Calculated properties

## hexagonal Mg2Ni, (11-20)-plane biaxial strain: +0.5%
MACE-MPA-0 (machine-learned potential) results
volume per atom: 17.4 Å^3/atom
measured: unstrained Mg2Ni (P6222): volume 17.25 Å³/atom (diffraction)

## h-BN in P63/mmc, +2% uniaxial strain along [1-100]
vdW-DF-cx results
electron effective mass: 0.46 m0

## TiSnS4 in P3m1
PBE+D3(BJ) results
C33: 39.94 GPa
C44: 8.15 GPa
Poisson's ratio from the Hill-averaged bulk and shear moduli: 0.257

## monoclinic Sc3Al2InN6 in C2/m, ε_biax = +3% in the (001) plane, all other strains zero
PBE0 results
calculated bandgap: 2.71 eV

## Cd2HgS2Se in P3m1
PBE results
remark: without LO-TO splitting
highest phonon wavenumber at q = 0 (without LO–TO splitting): 271 1/cm

## rhombohedral double perovskite Ba2BiTaO6
PET-OMAD-S+D3(BJ) (machine-learned potential) results
volume per atom: 15.3 Å^3/atom

## hexagonal WSiC2 in P63mc, (0001)-plane biaxial strain: -2%
PBE results
a: 3.046 Å
c: 11.37 Å
crystal density: 8.575 g/cm³
mean NN distance: 1.921 Å
shortest center-to-vertex distance in the Si coordination polyhedron: 1.852 Å
first-shell Si bond distance (max.): 1.955 Å

## tetragonal In2PSb in P-4m2
PBEsol results
volume per atom: 29.8 Å^3/atom

## monoclinic Ba2LaNbO6 in C2/m, ε_biax = -3% in the (100) plane, all other strains zero
r2SCAN+rVV10 results
calculated direct band gap: 3.684 eV

## tetragonal InScN2 in P4/mmm
PBE results
volume per atom: 12.3 Å^3/atom

## NiAs-type MoN, uniaxially strained by -4.5% along [1-100]
LAK results
DOS near E_F (about ±0.2 eV): 0.477 states/eV per atom
mean Fermi velocity ⟨v_F⟩: 6.865 10⁵ m/s

## rhombohedral ScIn2GaO6 in R3
AM05 results
calculated bandgap: 2.21 eV

## W2Se3S, two-dimensional crystal
HSE06@PBE results
remark: doubtful
IP: 5.54 eV

## tetragonal SiSn in I-4m2
r2SCAN results
a: 5.320 Å
c: 3.044 Å
crystal density: 5.659 g/cm³
mean NN distance: 2.767 Å

## tetragonal Ta2O5 in I4/mmm
MACE-MPA-0+D3(BJ) (machine-learned potential) results
volume per atom: 18.8 Å^3/atom
measured: Ta2O5 (Pmmm): volume 12.73 Å³/atom (diffraction)

## Pb2SeTe in R-3m
revPBE results
calculated bandgap: 0.68 eV
measured: PbSe0.5Te0.5 (alloy, Fm-3m): band gap 0.3 eV (300 K, optical gap)

## trigonal CdZnSeTe in P3m1
Stillinger-Weber (force field) results
lowest q = 0 optical phonon frequency ν_opt (minus sign if imaginary): 69.07 1/cm

## half-Heusler NbFeSb
LDA results
volume per atom: 16.9 Å^3/atom

## VBi2FeO6 in C2/c
PBE+U results
magnetization M: 0.50 μB per atom

## MoW3S2Se6, sheet, +2% biaxial strain in its plane
r2SCAN+rVV10 results
electron effective mass: 0.34 m0

## orthorhombic Al2B2N3As in Pmm2, using the Al2B2N3P cell parameters
r2SCAN results
calculated bandgap: 1.45 eV

## monoclinic LuNbO4 in P21
PBEsol results
remark: doubtful
directional harmonic mean hole mass ⟨1/m_h*⟩⁻¹: 2.174 m0

## orthorhombic MgZn3O4 in Pmm2
PBE results
crystal density: 4.788 g/cm³
mean NN distance: 1.994 Å
a: 3.277 Å
length of lattice vector b: 6.537 Å
c: 4.605 Å
mean bond length between the O site and its 4 nearest neighbours: 2.001 Å

## orthorhombic AgCuIn2 in Pmm2, P = 8 GPa
LDA results
DOS near E_F (about ±0.2 eV): 0.250 states/eV per atom
mean Fermi velocity ⟨v_F⟩: 9.699 10⁵ m/s

## CdSb2SnS6, two-dimensional crystal
HSE06 results
calculated direct band gap: 2.038 eV

## orthorhombic Si2GeO6 in C222
PBEsol results
volume per atom: 14.6 Å^3/atom

## Ti3MoCo2 in Fmm2, +1% uniaxial strain along [100]
PBE results
a: 5.001 Å
length of lattice vector b: 8.568 Å
c: 8.085 Å
crystal density: 6.853 g/cm³
mean NN distance: 2.517 Å
shortest center-to-vertex distance in the Mo coordination polyhedron: 2.577 Å

## cubic CsW2C6 in Fd-3m
PBE results
remark: doubtful: the average over energy may be far from the value at the Fermi level itself, and can even change the other way
DOS near E_F (about ±0.4 eV): 0.276 states/eV per atom

## BaSrOS in R3m
SevenNet-l3i5+D3(BJ) (machine-learned potential) results
volume per atom: 23.9 Å^3/atom

## trigonal Ga2PAs in P3m1, (10-10)-plane biaxial strain: -2%
GW (G0W0@PBE) results
calculated direct band gap: 1.383 eV
measured: GaP0.5As0.5 (alloy, F-43m): smallest direct gap 2.04 eV (polycrystal, 1e+17 carriers per cm³, 300 K, electroreflectance)

## orthorhombic AgGaSeS in I212121, (001)-plane biaxial strain: -3%
PBEsol results
volume per atom: 22.3 Å^3/atom

## trigonal AlScInN3 in P3m1
PBE results
electron effective mass: 0.53 m0